When tetragonal TaTiCo₆ in I4mm, No. 107 (superlattice with 1/1 periodicity) is calculated with DFT-PBEsol, the computed band gap is 0.0 eV.
We ran rev-vdW-DF2 on 1T-VTe₂ and found that its energy of formation is -0.3 eV/atom.
When Ag (P63/mmc) is measured, the volume is 17.81 Å³/atom (diffraction). We ran hybrid DFT (HSE06) on 2H-Ag and found that its volume is 18 Å³/atom.
We ran hybrid DFT (HSE06) on antiperovskite Sr₃SnO and found that its computed band gap is 0.2 eV.
As measured, Ti3Pt (Pm-3n) has a volume of 15.91 Å³/atom (diffraction). We ran DFT (r2SCAN) on cubic Ti₃Pt in Pm3̄m, No. 221 and found that its volume is 16 Å³/atom.
We ran DFT (r2SCAN) on HfFeZn4 in F-43m and found that its Poisson's ratio (Hill average) is 0.264, its longitudinal speed of sound in a polycrystal is 5.067 km/s, its transverse speed of sound in a polycrystal is 2.868 km/s and its elastic Debye temperature is 394.8 K.
We ran hybrid DFT (HSE06) on tetragonal Eu₂Li₂Te₂HF in P4̄m2, No. 115 (superlattice with 1/1 periodicity) and found that its computed band gap is 1.9 eV.
When orthorhombic CoSi in Pnma, No. 62 is calculated with DFT-PBEsol, the volume is 11 Å³/atom.
When Sr2AgMg in P21/m is calculated with DFT (r2SCAN), the volume is 36 Å³/atom.
In the lab, Co2LiGe (Fm-3m) shows a volume of 11.41 Å³/atom (diffraction). When cubic Co₂LiGe in Fm3̄m, No. 225 is calculated with WC, the volume is 11 Å³/atom.
We ran HSE06+D3 on a two-dimensional crystal of BSe (bilayer, 180° twist, Se on top of Se) and found that its computed band gap is 3.4 eV.
We ran DFT (r2SCAN) on tetragonal SrPtSnSiGe in P4mm, No. 99 (superlattice with 1/1 periodicity) and found that its density is 7.706 g/cm³, its mean distance to the nearest neighbour is 2.680 Å, its lattice constant a is 4.532 Å, its lattice constant c is 10.53 Å, its mean distance from Sn to its 4 nearest neighbours is 2.787 Å and its mean distance from Si to its 4 nearest neighbours is 2.560 Å.
When monoclinic CsKCAs₂ in C2/m, No. 12 (superlattice with 2/2 periodicity) is calculated with r2SCAN+D3(BJ) (remark: doubtful), the mean electron mass is 1.37 m_e.
When rhombohedral Po₃As₂ in R3̄m, No. 166 is calculated with rev-vdW-DF2, the volume is 30 Å³/atom.
We ran DFT (r2SCAN) on orthorhombic In₂SeS in Pmn2₁, No. 31 (superlattice with 2/2 periodicity) and found that its mean electron mass is 0.30 m_e.
Experimentally, TiAu (Pmma) has an ordered moment of 0.15 μB (orthorhombic Pmma, for Ti, neutron diffraction). When B19 TiAu in Pmma is calculated with HSEsol, the density of states within about 0.4 eV of the Fermi level is 0.520 states/eV per atom, the spin polarisation near the Fermi level is 3.04 % and the largest spin moment on one atom is 1.085 μB.